At the MGGAC level, Cs2RbAgF6 in Fm-3m (remark: doubtful: a missing or small moment may come from starting with too little spin, or none) shows an electronic DOS in a window of about ±0.2 eV centered on the Fermi energy of 1.022 states/eV per atom. According to HSE06, SiGe5O12 in Cm (at 3 GPa) has a calculated VBM–CBM gap of 5.6 eV. At the r²SCAN level, Ta2WN3 in P3 (-1.5% biaxial strain in the (0001) plane) shows a cell length a of 5.110 Å, a cell length c of 5.854 Å, a D_calc of 14.74 g/cm3, a mean nearest-neighbour distance of 2.047 Å, a minimum distance from N to its nearest neighbors of 1.982 Å and a longest N–X distance (X = first-shell neighbor) of 2.166 Å. According to r²SCAN, Cd2ZnS2Te in P3m1 has a ΔHf of -0.6 eV/atom. At the PBEsol level, FePt4Pd in P4/mmm (spins 120° spiral) (remark: doubtful) shows a net magnetic moment μ of 0.0 μB/atom. According to PBEsol, Mg3HgTeSe3 in Imm2 has a ΔHf of -0.9 eV/atom. At the r²SCAN level, Hf5VC6 in C2/m shows a volume of 12 Å³ per atom. At the PBEsol0 level, ordered Sn0.5Si0.5O2 in P312 (-1.5% biaxial strain in the (0001) plane) (remark: doubtful: the cell's symmetry or starting geometry may have kept it from a lower structure) shows a calculated VBM–CBM gap of 4.4 eV. According to PBEsol, BaFeSeO6 in C2 (spins parallel) has a maximum site-projected spin moment of 1.668 μB. At the HSE06 level, Nb8Mn in I4/mmm shows a calculated VBM–CBM gap of 0.0 eV. At the PET-OMat-S (machine-learned potential) level, Ga3AlBN5 in R3m shows a wavenumber of the lowest-lying optical phonon at the Brillouin zone centre (negative if imaginary) of 91.31 cm-1. At the SevenNet-l3i5 (machine-learned potential) level, NaAlSiSe4 in I-4 shows a C44 of 11.55 GPa, a Poisson's ratio νH in the Hill approximation of 0.325, an isotropic aggregate VP of 3.254 km s⁻¹, a transverse elastic wave velocity in the polycrystal of 1.659 km s⁻¹ and a Debye temperature derived from elastic moduli of 181.5 K. According to r²SCAN, CuGaO2 in Pna21 (-2.4% uniaxial strain along [001], other dimensions held) has a strong-absorption onset (α = 10 μm⁻¹) of 2.256 eV, a 589 nm reflectivity of 15.86 %, an index of refraction at 589 nm of 2.219, an extinction coefficient at 589 nm of 0.433, an index of refraction at 193 nm of 1.905 and an extinction coefficient at 193 nm of 0.672. At the rVV10 level, C26H28N4O2 in P2_1/c (at 0.5 GPa) (remark: doubtful) shows a lattice parameter b of 16.27 Å. As measured, C26H28N4O2 (P21/c) has b = 17.08 Å (single crystal, 243 K, single-crystal X-ray diffraction, on the paper's own axes). At the vdW-DF level, C5H5BO4 in P2_1/c (-1.2% biaxial strain in the (001) plane) shows an electron effective mass of 5.60 m_e. According to CAM-B3LYP, α-CF4 in C2/c (at 6 GPa) has a calculated VBM–CBM gap of 16.1 eV. According to HSE06, CsKInBi in R3m (at 1 GPa) has a calculated Eg^dir of 1.049 eV and a hole eff. mass (directional harmonic avg.) of 0.581 m_e. At the r²SCAN level, MgRuIn in Amm2 shows a ΔHf of -0.1 eV/atom. At the HISS+SOC level, VWB4 in Pmmm (+1% uniaxial strain along [100]) shows a calculated VBM–CBM gap of 0.0 eV. According to PBEsol, ordered ZnS0.2Te0.8 in Imm2 has a hole eff. mass (directional harmonic avg.) of 0.357 m_e, a G_VRH of 25.52 GPa, an E_Hill of 66.18 GPa, a Poisson's ratio νH in the Hill approximation of 0.297 and an isotropic aggregate VP of 3.987 km s⁻¹. At the PET-MAD-S 1.6 (machine-learned potential) level, AuSnSb in P2_13 (+3% biaxial strain in the (001) plane) shows a volume of 26 Å³ per atom. At the SevenNet-l3i5 (machine-learned potential) level, Ni2Ti3O8 in C2/m (remark: without LO-TO splitting) shows a highest optical phonon frequency at Γ of 661 cm-1. At the rev-vdW-DF2 level, Pd6Au5In in P2/m (on the lattice of Pd6Au5Ag) shows an electronic DOS in a window of about ±0.4 eV centered on the Fermi energy of 0.576 states/eV per atom. According to r²SCAN+SOC, Ti3MoGa2 in Cmmm has a volume of 16 Å³ per atom. At the HSEsol level, ordered Sr0.25Ca0.75Cu in P3m1 (-1% uniaxial strain along [1-100]) shows an electronic DOS in a window of about ±0.2 eV centered on the Fermi energy of 0.439 states/eV per atom. At the HSE06 level, FeBiO4 in I4_1/a (at 3 GPa) (remark: doubtful: the run may have ended in a false, metastable or unconverged electronic or spin state) shows a net magnetic moment μ of 0.5 μB/atom. According to DD-RSH-CAM, LaAlF6 in Fm-3m (+1% uniaxial strain along [110]) has a calculated Eg^dir of 14.09 eV. At the r²SCAN level, LiMnAs in P4/nmm (remark: not the ground state; doubtful: it relaxed to a cell whose proportions differ from the given one's by over 8%) shows a net magnetic moment μ of 1.6 μB/atom. According to PET-OMAD-S (machine-learned potential), ZnWS4 in P2/c has a volume of 21 Å³ per atom. At the r²SCAN level, WSb2 in I4/mcm shows a volume of 21 Å³ per atom. At the rev-vdW-DF2 level, GePS in C2/m shows a ΔHf of 0.0 eV/atom. At the PBEsol level, Sr2MoO5 in C2 (remark: doubtful) shows an electron effective mass of 5.38 m_e.